HfSiC2 [R3m] (-1.2% biaxial strain in the (0001) plane) was studied in MACE-MPA-0 (machine-learned potential), where its atomic volume equals 13 Å3/atom. Within rev-vdW-DF2, CsCl-type TaW is found to have an atomic volume of 17 Å3/atom. bcc barium was studied in LDA, where its atomic volume equals 50 Å3/atom. Experimentally, Ba (Im-3m) has a volume of 63.44 Å³/atom (300 K, diffraction). NbWAlC [P63mc] was studied in GGA-PBE, where its atomic volume equals 14 Å3/atom. Within LDA, B2AsSb [R3m] is found to have an atomic volume of 15 Å3/atom. BaCu2Se2 [I4/mmm] was studied in GGA-PBEsol, where its atomic volume equals 21 Å3/atom. Measurements on BaCu2Se2 (I4/mmm) find a volume of 21.52 Å³/atom (diffraction). MgZn2O3 [I4/mmm] was studied in SevenNet-l3i5 (machine-learned potential), where its atomic volume equals 10 Å3/atom. CsCl-type TiRu ((110)-plane biaxial strain: +2%) was studied in GGA-PBEsol, where its atomic volume equals 14 Å3/atom. As measured, unstrained TiRu (Pm-3m) has a volume of 14.47 Å³/atom (diffraction). Within r²SCAN, CsIn [Fd-3m] is found to have an atomic volume of 40 Å3/atom. InAuAgSb [P3m1] was studied in r²SCAN, where its atomic volume equals 23 Å3/atom. Within PET-OMAD-S (machine-learned potential), LaYRu4Si4 [Cmmm] is found to have an atomic volume of 17 Å3/atom. WC-type niobium nitride (+2% strain applied along the [11-20] axis) was studied in r²SCAN, where its atomic volume equals 11 Å3/atom. Experimentally, unstrained NbN (P-6m2) has a volume of 10.44 Å³/atom (diffraction).